Computed values

CI₃F₃Ge in C2/m, monoclinic | HSE06+D3 | theoretical bandgap: 3.32 eV
beta-tridymite SiO₂ in P6₃/mmc, hexagonal | BKS (force field) | mean atomic volume: 16.9 Å3/atom [experimental value: volume 15.23 Å³/atom (diffraction)]
WNb₂SiGe₅ in C2, monoclinic | LAK | electronic density of states near the Fermi level (within about 0.2 eV): 0.293 states/eV per atom
TiNi2Al in Fm-3m | DFT (LDA) | electronic density of states near the Fermi level (within about 0.2 eV): 0.857 states/eV per atom | mean carrier speed at the Fermi energy: 2.910 10⁵ m/s
PtHf₂S₂Se₄ in Cm, monoclinic, +2% uniaxial strain along [001], other dimensions held | rev-vdW-DF2 | harmonic mean of the directional hole effective masses: 0.405 m0 | E(ε) − E(0): 1.025 meV atom⁻¹ | uniaxial stress (tension positive): 0.810 GPa
NiFe₃Nb₂ in R3̄m, rhombohedral, spins parallel | mBEEF | magnetization M: 0.53 μB per atom
Fe₃MnS₄ in P4̄2m, tetragonal, on the lattice of MnFe3Se4 | hybrid DFT (HSE06) | magnetization M: 0.12 μB per atom
MgSr₂BaTe₄ in P1̄, triclinic | DFT (PBEsol) | average electron effective mass: 0.22 m0